compound	symmetry	system	functional	remark	result	experiment
MoTeSe	P-3m1	-	the RPA on parting layers (on PBEsol's orbitals, with r2SCAN+D4's spacing and relaxation)	-	exfoliation energy in the random phase approximation 21.4 meV/Å^2	-
Ba2MgGe2O7	P-421m	-	r2SCAN+rVV10	-	vertical energy gap from the conduction band edge to the next band up 1.97 eV; smallest separation ΔE_min to the next band for near-edge hole states 0.00 eV; smallest principal effective mass of holes 6.62 m_e; effective hole mass mh* along the direction of largest mass 14.65 m_e; abs(Ev↑ − Ev↓) 0.00 eV; energy separation to the next band at the valence band maximum 0.00 eV	-
La2GaGe2	Immm	-	r2SCAN+rVV10	-	volume 24.4 Å³ per atom	-
Zr2Si	I4/mcm	(111) facet	PBEsol	-	vacuum work function 3.74 eV	-
CeCuAgIn	F-43m	-	r2SCAN	the magnetic order is undecided	net spin moment 0.00 Bohr magnetons per atom	-
LiCu2PS4	Pmn2_1	-	r2SCAN	-	net spin moment 0.00 Bohr magnetons per atom	-
Y3GeS2	P-3m1	(10-13) facet	r2SCAN+rVV10	-	surface energy per unit area 1.02 J/m^2	-
ZnIn2GeN4	I-42m	-	HSE06+D3	-	calculated band gap 1.69 eV	-
CdBeTe2	Pna2_1	Au incorporated on the Cd sublattice (AuCd)	r2SCAN+rVV10, against HSE06's band edges	-	acceptor ionisation energy (EA − EV) 0.62 eV; distance of the deepest charge transition level from the closer band edge 0.62 eV	-
CdInSbTe	R3m	-	r2SCAN+rVV10	-	volume 34.7 Å³ per atom	-
Tl2Ge2Se5	C2/c	-	DD-RSH-CAM with spin-orbit coupling	-	calculated band gap 2.29 eV	Tl2Ge2Se5 (monoclinic): band gap 2.0 eV
Zn3In2Se6	R3	-	r2SCAN+rVV10	-	net spin moment 0.00 Bohr magnetons per atom	-
SrPtSi2	Cmcm	(110) surface	r2SCAN+rVV10	-	vacuum work function 2.73 eV	-
Sr2BN2F	Pnma	-	an optimally tuned hybrid (PBE-based, with a spin-orbit correction)	-	calculated smallest vertical gap minus fundamental gap at the optimally tuned hybrid level 0.00 eV	-
Cu2MgSnTe4	I-42m	(001) facet	the study of adsorption in HSE06+D4 (starting from r2SCAN's structures)	-	HSE06-D4 adsorption energy of CO -0.52 eV	-
KBS2	R-3c	-	r2SCAN+rVV10	-	volume 23.9 Å³ per atom	volume 24.41 Å³/atom (diffraction)
hexagonal RbMgF3	P6_3/mmc	-	HSE06	-	calculated band gap 9.33 eV	-
Mn5Ga	Cmmm	-	r2SCAN	-	heat of formation -0.10 eV atom⁻¹	-
Sr3MoO6	R-3	-	derived from HSE06, and from the study of doping limits (r2SCAN, against HSE06's band edges)	-	doping-limit window width 3.10 eV	-
VSi17N24	Pm	-	r2SCAN	-	bulk modulus K 247 GPa	-
La2O2Se	P-3m1	-	r2SCAN+D4	-	density 6.25 g/cm³; decomposition energy (negative if stable) -115 meV/atom	-
NaSi	C2/c	-	r2SCAN+rVV10	-	bulk modulus K 24 GPa	bulk modulus 24 GPa (powder, Murnaghan equation of state)
KAu3Tl4	P4/mmm	-	r2SCAN	-	density 10.74 g/cm³; decomposition energy (negative if stable) 15 meV/atom; cohesive energy (E_coh) 2.58 eV atom⁻¹; electronic DOS g(EF) 0.41 per eV per atom	-
Mn4Co3	R-3	-	r2SCAN	-	RMS Fermi velocity vF,rms 2.44 10⁵ m/s; ωp,a 2.62 eV; b-axis plasma energy ħω_p 2.62 eV; c-axis plasma energy ħω_p 3.08 eV	-